Calculated properties

With r2SCAN+rVV10, we obtain for wurtzite-derived Mg2SbN3 a V/N of 13.4 Å³ per atom.
With vdW-DF3-opt2, we obtain for La4NCl5 in C2/m a V/N of 26.1 Å³ per atom.
With optB86b-vdW, we obtain for cotunnite-type strontium dihydride a V/N of 14.6 Å³ per atom. When SrH2 (Pnma) is measured, the volume is 14.93 Å³/atom (293 K, diffraction).
Calculations on NaAuGe in Imm2 with DFT-r2SCAN yield a V/N of 20.1 Å³ per atom. Measurements on NaAuGe (Imm2) find a volume of 20.09 Å³/atom (diffraction).
Calculations on TiSc2N2 in Immm with DFT-r2SCAN yield a V/N of 12.9 Å³ per atom.
With DFT-r2SCAN, we obtain for GaEr2Te in C2/m a V/N of 27.3 Å³ per atom.
With DFT-r2SCAN, we obtain for Ga2Ge2S5 in Pna2_1 a V/N of 22.9 Å³ per atom.
With r2SCAN+rVV10, we obtain for SnCs2As2 in Ibam a V/N of 39.3 Å³ per atom. Experiment gives it a volume of 39.40 Å³/atom (diffraction).
Calculations on L12 Pt3Sc in Pm-3m with DFT-r2SCAN yield a V/N of 15.7 Å³ per atom. When it is measured, the volume is 15.45 Å³/atom (diffraction).
Calculations on Pd13Se2 in P-1 with DFT-r2SCAN yield a V/N of 15.4 Å³ per atom.
Calculations on CuLiCO3 in Ibca with DFT-HSE06 yield a V/N of 11.1 Å³ per atom.
Calculations on CdLiCsTe2 in I-4m2 with r2SCAN+rVV10 yield a V/N of 33.3 Å³ per atom.
Calculations on Ge5Te6 in R-3m with r2SCAN+rVV10 yield a V/N of 27.0 Å³ per atom.
Calculations on cubic perovskite barium ruthenium trioxide with DFT-r2SCAN yield a V/N of 12.9 Å³ per atom. In experiments on BaRuO3 (R-3m), the volume is 13.78 Å³/atom (diffraction).
With DFT-r2SCAN, we obtain for AlB2-type terbium diboride a V/N of 12.3 Å³ per atom. Measurements on it find a volume of 12.20 Å³/atom (diffraction).
Calculations on RuMnAs in P-62m with DFT-r2SCAN yield a V/N of 14.8 Å³ per atom. Measurements on RuMnAs (P-62m) find a volume of 14.76 Å³/atom (diffraction).